First-principles data

[revPBE+D3] BiCu3O2(SeO3)2Cl (Pmmn): atomic volume = 14.9 A^3/atom [measured: volume 14.73 Å³/atom (diffraction)]